ZrS2 (space group P21/c)
functional: PET-OMAD-S (machine-learned potential)
formation energy: -1.57 eV/atom
measured: ZrS2 (P-3m1): formation enthalpy = -135.3 kcal/mol (298 K)

AuAg2Sn (space group P-6m2)
functional: DFT-PBE
volume: 20.2 Å³/atom

high quartz (SiO2)
functional: DFT-PBEsol
lattice constant a: 5.083 Å
lattice constant c: 5.563 Å
density: 2.405 g/cm³
mean distance to the nearest neighbour: 1.616 Å
measured: a = 5.01, c = 5.47 Å (high quartz (hexagonal), high-temperature form), density = 2.53 g/cm³ (β-quartz, high-temperature phase)

moncheite (PtTe2)
functional: MACE-MPA-0 (machine-learned potential)
remark: doubtful: it includes the strain energy of another functional's geometry
formation energy: -0.41 eV/atom
measured: formation enthalpy = -0.28 eV/atom (powder, 298.15 K, calorimetry)